{"formula": "C4H10N2O2", "sg": "No. 62", "xc": "HSE06+D3", "a-axis lattice constant [Å]": 9.360, "b [Å]": 9.255, "c lattice constant [Å]": 7.810, "theoretical density [g/cm^3]": 1.160, "⟨dNN⟩ [Å]": 1.111, "minimum first-shell coordination distance d_min of O [Å]": 1.262, "measured": "a = 10.051, b = 9.213, c = 7.795 Å (293 K, diffraction, on the paper's own axes)"}
{"formula": "PdAu3Sn6", "sg": "No. 156", "case": "ε_biax = -1.6% in the (0001) plane", "xc": "DFT (r2SCAN)", "a-axis lattice constant [Å]": 4.478, "c lattice constant [Å]": 13.43, "theoretical density [g/cm^3]": 10.04, "⟨dNN⟩ [Å]": 2.793, "minimum first-shell coordination distance d_min of Pd [Å]": 2.720, "first-shell Pd bond distance (max.) [Å]": 2.893}
{"formula": "Zr2TaNbGe2", "sg": "Immm", "case": "-1.2% biaxial strain in the (001) plane", "xc": "DFT (r2SCAN)", "a-axis lattice constant [Å]": 3.800, "b [Å]": 3.845, "c lattice constant [Å]": 15.02, "theoretical density [g/cm^3]": 9.100, "⟨dNN⟩ [Å]": 2.752, "minimum first-shell coordination distance d_min of Zr [Å]": 2.781}
{"formula": "Gd3S2F4", "sg": "No. 139", "case": "-3% uniaxial deformation along [001]", "xc": "DFT (PBEsol)", "a-axis lattice constant [Å]": 3.903, "c lattice constant [Å]": 18.76, "theoretical density [g/cm^3]": 7.112, "⟨dNN⟩ [Å]": 2.484, "minimum first-shell coordination distance d_min of Gd [Å]": 2.333, "first-shell Gd bond distance (max.) [Å]": 2.816}
{"formula": "LuAlH6", "sg": "No. 166", "case": "8 GPa", "xc": "hybrid DFT (HSE06)", "a-axis lattice constant [Å]": 5.960, "c lattice constant [Å]": 5.776, "theoretical density [g/cm^3]": 5.832, "⟨dNN⟩ [Å]": 1.737, "minimum first-shell coordination distance d_min of Lu [Å]": 2.161, "first-shell Lu bond distance (max.) [Å]": 2.218}
{"formula": "Ba2SrHf3O9", "sg": "No. 123", "case": "3 GPa", "xc": "DFT (r2SCAN)", "a-axis lattice constant [Å]": 4.122, "c lattice constant [Å]": 12.37, "theoretical density [g/cm^3]": 8.236, "⟨dNN⟩ [Å]": 2.224, "minimum first-shell coordination distance d_min of Hf [Å]": 2.027, "first-shell Hf bond distance (max.) [Å]": 2.081}
{"formula": "Pr2Co3Ga9", "sg": "No. 63", "xc": "DFT (PBE)", "a-axis lattice constant [Å]": 12.91, "b [Å]": 7.508, "c lattice constant [Å]": 9.641}
{"formula": "Ti2NbCu12", "sg": "No. 87", "case": "15 GPa", "xc": "DFT (r2SCAN)", "a-axis lattice constant [Å]": 5.576, "c lattice constant [Å]": 11.17, "theoretical density [g/cm^3]": 9.097, "⟨dNN⟩ [Å]": 2.453, "minimum first-shell coordination distance d_min of Cu [Å]": 2.434, "first-shell Cu bond distance (max.) [Å]": 2.636}
{"formula": "Ca2CdO3", "sg": "No. 71", "xc": "hybrid DFT (HSE06)", "a-axis lattice constant [Å]": 3.386, "b [Å]": 4.781, "c lattice constant [Å]": 10.08, "theoretical density [g/cm^3]": 4.899, "⟨dNN⟩ [Å]": 2.381}
{"formula": "AlBiS2", "sg": "P2/c", "xc": "DFT (PBEsol)", "a-axis lattice constant [Å]": 8.408, "b [Å]": 3.504, "c lattice constant [Å]": 6.035, "theoretical density [g/cm^3]": 5.780, "⟨dNN⟩ [Å]": 2.493, "lattice parameter β (conventional cell) [°]": 104.1}
{"formula": "Ag2Zn5Al", "sg": "No. 55", "case": "ε_biax = +1% in the (010) plane", "xc": "DFT (r2SCAN)", "a-axis lattice constant [Å]": 5.712, "b [Å]": 10.78, "c lattice constant [Å]": 3.971, "theoretical density [g/cm^3]": 7.735, "⟨dNN⟩ [Å]": 2.690, "minimum first-shell coordination distance d_min of Zn [Å]": 2.687}
{"formula": "MoNiAg2Al6", "sg": "No. 38", "case": "3 GPa", "xc": "DFT (r2SCAN)", "a-axis lattice constant [Å]": 4.442, "b [Å]": 4.414, "c lattice constant [Å]": 14.86, "theoretical density [g/cm^3]": 6.067, "⟨dNN⟩ [Å]": 2.576, "minimum first-shell coordination distance d_min of Ni [Å]": 2.442}